Calculated properties

crystal  symmetry  case  theory  ionization potential [eV]  experimental value
reidite (ZrSiO4)  -  (001) face, thickness t = 5.3 Å  HSE06@PBE  8.6  -
ordered Ag2Se0.5Te0.5  Pc  (010) face, thickness t = 4.3 Å  HSE06@PBE  5.7  -
BiOBr  -  sheet  rSCAN  7.6  -
4H-SnS2  -  sheet, layer count 1  HSE06@PBE  7.3  SnS2 (P-3m1): ionisation energy = 6.44 eV (single crystal, 300 K, slight surface contamination, possible band bending, XPS)
AuAgI2  R3m  (11-20) surface, 4.6 Å film  PBE  4.9  -
As2S3  P-1  sheet, 1 layer  PBE+D3(BJ)  5.6  -
orthorhombic ZnGeN2  -  (100) face, thickness t = 8.2 Å  PBEsol+D3  5.6  -
rutile TiO2  P42/mnm  (110) surface, 16.2 Å film  LDA  7.6  ionisation energy = 8.2 eV ((110) face)
ordered MgCl0.5Br1.5  P2/m  sheet, thickness of 2 layers  PBE+D3(BJ)  7.3  -
YAl3N4  C2/m  (100) face, thickness t = 9.9 Å  PBEsol  3.9  -
InTe  R3m  sheet, layer count 1  LDA  5.4  -
InGaSSe  R3m  sheet, 1 layer  PBE+D3(BJ)  5.8  -
24H-CdI2  -  sheet, thickness of 2 layers  SCAN  6.6  -
AlNbO4  Pbcn  (010) surface, 5.6 Å film  revPBE  7.2  -
ordered Sn0.5Ge0.5O2  Cmmm  (010) face, thickness t = 9.8 Å  PBEsol  7.2  -
YCl3  C2/m  sheet, 2 layers  HSE06@PBE  9.3  -
KLuS2  R-3m  (11-20) surface, 8.0 Å film  HSE06@PBE  5.4  -
ordered HgS0.5Se0.5  P3m1  (11-20) face, thickness t = 6.4 Å  HSEsol  6.3  -
HfTiO4  P21/m  (010) surface, 7.7 Å film  PBEsol  7.5  -
SnHfO4  Cmmm  (100) face, thickness t = 6.8 Å  r2SCAN  8.0  -
SnGeTe2  Cm  (010) surface, 8.6 Å film  PBEsol  4.5  -
In2GaAlP4  P3m1  (11-20) surface, 4.0 Å film  HSE06@PBE  6.2  -
KNaSe  Pnma  (100) face, thickness t = 8.1 Å  WC  3.4  -
stishovite (SiO2)  -  (100) face, thickness t = 14.7 Å  LDA  8.8  SiO2 (amorphous): ionisation energy = 9.4 eV